Simulation summary

Compound; Symmetry; Method; Remark; Result; expt.
Li₃Fe₅O₁₂; No. 146; r²SCAN+U; the magnetic order is undecided; "largest atomic moment 3.84 μB; magnetisation 0.20 T; size of the spin polarisation at Fermi level 15 %; lead of parallel spins over the best other order -60 meV per magnetic atom"; -
PdIrF8; Imm2; PBE; -; "largest atomic moment 0.69 μB; magnetisation 0.00 T"; -
YbOsIrB2; C2/c; r²SCAN; -; "largest atomic moment 0.38 μB; magnetisation 0.06 T; size of the spin polarisation at Fermi level 82 %; lead of parallel spins over the best other order 2.3 meV per magnetic atom"; -
K₂MnF₅ (potassium pentafluoromanganate(III)); No. 15; r²SCAN+U+rVV10; -; "largest atomic moment 3.28 μB; magnetisation 0.00 T; lead of parallel spins over the best other order -27 meV per magnetic atom"; -
Mn₂NiN; No. 139; r²SCAN+rVV10; -; "largest atomic moment 2.80 μB; magnetisation 0.00 T; size of the spin polarisation at Fermi level 0.0 %; lead of parallel spins over the best other order -127 meV per magnetic atom"; -
CoCrN₂; No. 122; r²SCANh; -; "largest atomic moment 2.31 μB; magnetisation 0.27 T"; -
Cd₂FeSbO₆; No. 146; r²SCAN+U; -; "largest atomic moment 3.99 μB; magnetisation 0.00 T; lead of parallel spins over the best other order -6 meV per magnetic atom"; -
MnFe₃Ge₂; No. 164; r²SCAN+rVV10; -; "largest atomic moment 3.08 μB; magnetisation 1.44 T; size of the spin polarisation at Fermi level 37 %; lead of parallel spins over the best other order 15 meV per magnetic atom"; -
SrMnO₂; No. 62; r²SCAN+U; -; "largest atomic moment 4.06 μB; magnetisation 0.00 T; lead of parallel spins over the best other order -81 meV per magnetic atom"; -
CsCoMnF₆; No. 12; r²SCAN+U; the magnetic order is undecided; "largest atomic moment 3.34 μB; magnetisation 0.25 T; lead of parallel spins over the best other order -9 meV per magnetic atom"; -
NaMnCrO₄; No. 74; r²SCAN+U; -; "largest atomic moment 2.79 μB; magnetisation 0.92 T; lead of parallel spins over the best other order 11 meV per magnetic atom"; -
KVMnH₇; No. 12; PBE; -; "largest atomic moment 0.90 μB; magnetisation 0.13 T; size of the spin polarisation at Fermi level 87 %; lead of parallel spins over the best other order -0.1 meV per magnetic atom"; -
Pb₂YOsO₆; No. 12; r²SCAN; -; "largest atomic moment 1.30 μB; magnetisation 0.00 T; lead of parallel spins over the best other order -74.8 meV per magnetic atom"; -
YbVO₄ (ytterbium orthovanadate); No. 216; LDA; -; "largest atomic moment 0.79 μB; magnetisation 0.07 T; size of the spin polarisation at Fermi level 100 %; lead of parallel spins over the best other order 23 meV per magnetic atom"; -
MnF₂·2H₂O; No. 12; r²SCAN+rVV10; -; "largest atomic moment 4.23 μB; magnetisation 0.00 T; lead of parallel spins over the best other order -2 meV per magnetic atom"; -
Ni₇Se₆; No. 189; r²SCAN; -; "largest atomic moment 1.05 μB; magnetisation 0.00 T; size of the spin polarisation at Fermi level 0.0 %; lead of parallel spins over the best other order -124 meV per magnetic atom"; -
CrTa₂O₆; No. 14; r²SCAN+U; -; "largest atomic moment 3.07 μB; magnetisation 0.00 T; lead of parallel spins over the best other order -3 meV per magnetic atom"; -
Ca₂CoO₂Br₂; No. 64; r²SCAN+U+rVV10; -; "largest atomic moment 2.46 μB; magnetisation 0.00 T; lead of parallel spins over the best other order -105 meV per magnetic atom"; -
MgMn4Co2Ni3; Pm; r²SCAN; -; "largest atomic moment 3.47 μB; magnetisation 1.72 T; size of the spin polarisation at Fermi level 77 %; lead of parallel spins over the best other order 54.1 meV per magnetic atom"; -
Fe₂O(PO₄); No. 15; r²SCAN+U; -; "largest atomic moment 3.93 μB; magnetisation 0.00 T; lead of parallel spins over the best other order -58 meV per magnetic atom"; Fe2O(PO4) (Pnma): ordered moment = 4.22 μB (for Fe, the larger of two iron sites, at 12.1 K)
BaU2Te6; Amm2; PBE; -; "largest atomic moment 2.28 μB; magnetisation 0.17 T; size of the spin polarisation at Fermi level 88 %; lead of parallel spins over the best other order 1 meV per magnetic atom"; -
Be₃CrO₅H; No. 164; r²SCAN+rVV10; -; "largest atomic moment 2.30 μB; magnetisation 0.00 T; lead of parallel spins over the best other order -153 meV per magnetic atom"; -
Sc₂CrGa₃; No. 194; r²SCAN; -; "largest atomic moment 2.98 μB; magnetisation 0.35 T; size of the spin polarisation at Fermi level 50 %; lead of parallel spins over the best other order 113 meV per magnetic atom"; -
MnFe₂TiO₆; No. 146; r²SCAN+U; -; "largest atomic moment 4.08 μB; magnetisation 0.56 T; lead of parallel spins over the best other order -164.7 meV per magnetic atom"; -